DFT (PBEsol) predicts that the (11-20) surface of Hf-Ni-Sn compound Hf5NiSn3 (P6_3/mcm, hexagonal) (NSP calculation) has a surface energy σ of 1.71 J/m².
r²SCAN+rVV10 gives the (100) surface of Zr5Ge2Te2 (Cmce) a vacuum work function of 3.88 eV.
r2SCAN meta-GGA gives a N interstitial defect in Fe4AlSi3 (iron aluminum silicide) (P4/mmm, tetragonal) a N–host binding energy for a single guest atom of -0.94 eV, a volume occupied by a single inserted N atom of 8.1 Å^3 and a Δμ_tot of the cell upon incorporation of a single N atom of 0.00 Bohr magnetons.
r²SCAN+U gives CuGa2O4 (I41/amd) a mass per unit volume of 6.20 g/cc and a decomposition energy ΔE_d (compound minus competing phases) of 51 meV atom⁻¹. Experiment gives CuGa2O4 (spinel, Fd-3m) a density of 6.17 g/cm³ (X-ray density).
HSE06 hybrid DFT predicts that NaBeAs (P4/nmm) has a calculated band-gap energy of 1.97 eV.
r2SCAN meta-GGA predicts that the Ti-Pd compound Ti3Pd5 (P4/mmm, tetragonal) has an average volume per atom of 15.3 Å^3/atom.
DD-RSH-CAM with spin-orbit coupling gives Ag4TeS5 (P-1) a calculated band-gap energy of 1.37 eV.
r²SCAN+rVV10 predicts that the (001) surface of F2O2Sr2 (C2/m, monoclinic) has a surface energy σ of 0.52 J/m².
r2SCAN meta-GGA predicts that LiTa6O15 (lithium tantalum oxide) (Pmc2_1, orthorhombic) has a bulk modulus B_0 of 178 GPa.
r2SCAN meta-GGA gives Sc2HfO5 (scandium hafnium oxide) (Cmcm, orthorhombic) a bulk modulus B_0 of 170 GPa.
band alignment (HSE06, as a correction to r²SCAN+rVV10) gives the (10-2) surface of Br3Hg2Te (P2_1/c, monoclinic) a lowest energy barrier for charge injection from rutile-phase TiO2 with the HSE06 hybrid functional of -1.03 eV, a HSE06 hole injection barrier from rutile TiO2 of -1.03 eV and a CBO with respect to rutile TiO2 (HSE06, lowest-energy surface) of 0.36 eV.
r2SCAN meta-GGA gives Rb3Hg2Cl7 (I4/mmm) a G of 8 GPa and an E-modulus of 22 GPa.
r2SCAN meta-GGA gives Nb36MnSi23 (niobium manganese silicide) (Pmm2, orthorhombic) an average volume per atom of 15.9 Å^3/atom.
r²SCAN+rVV10 gives the (110) surface of lanthanum stannate (P2_1/m, monoclinic) a surface energy σ of 0.84 J/m².
r2SCAN meta-GGA gives the Li-Ca-Sn compound Li6Ca3Sn5 (Immm, orthorhombic) a mass per unit volume of 3.88 g/cc, a decomposition energy ΔE_d (compound minus competing phases) of 49 meV atom⁻¹, an E_coh of 2.81 eV atom⁻¹ and an electronic DOS g(E_F) of 0.32 per eV per atom.
r2SCAN meta-GGA predicts that Ag4Ba4Ge2Te9 (Pbam, orthorhombic) has a G of 18 GPa and an E-modulus of 45 GPa.
HSE06, as a correction to r²SCAN+U+rVV10 gives the (01-12) surface of hematite (ferric oxide) (remark: about 0.8 eV less on a face of like energy) a HSE06 ionisation potential (IP) of 6.91 eV and a HSE06 electron affinity of the most stable surface of 3.50 eV. Measurements on Fe2O3 (hematite (alpha, corundum type), R-3c) find an ionisation energy of 6.6 eV (film, photoelectron spectroscopy). Measurements on Fe2O3 (α, R-3c) find an electron affinity of 4.5 eV.
HSE06 hybrid DFT gives Al4As4CdS (Pmn2_1, orthorhombic) an average volume per atom of 23.3 Å^3/atom.
RPA, on RPBE's structures predicts that the (11-20) surface of Fe5Ge (iron germanide) (P-3m1, trigonal) (sites: 1) has a C adsorption energy (RPA) of 1.34 eV, an O adsorption energy (RPA) of -1.18 eV and an E_ads(C) − E_ads(O) (RPA) of 2.52 eV.
r2SCAN meta-GGA gives Zr3PbC (zirconium lead carbide) (Pm-3m, cubic) a mass per unit volume of 8.48 g/cc, a decomposition energy ΔE_d (compound minus competing phases) of 176 meV atom⁻¹, an E_coh of 6.00 eV atom⁻¹ and an electronic DOS g(E_F) of 0.63 per eV per atom.
r2SCAN meta-GGA predicts that ScTaGe (P4/nmm) (no spin) has a mass per unit volume of 8.74 g/cc, an E_coh of 5.95 eV atom⁻¹ and an electronic DOS g(E_F) of 1.059 per eV per atom.
r2SCAN meta-GGA gives the V-In compound V2In (P4/nmm, tetragonal) a magnetization M of 0.00 μ_B/atom.
r2SCAN meta-GGA gives the (10-17) surface of Nd4Ti3SnO14 (R-3m) a surface energy σ of 1.18 J/m².
r²SCAN+rVV10 gives B2Na2O10TeY2 (P2_1/c, monoclinic) a G of 47 GPa and an E-modulus of 123 GPa.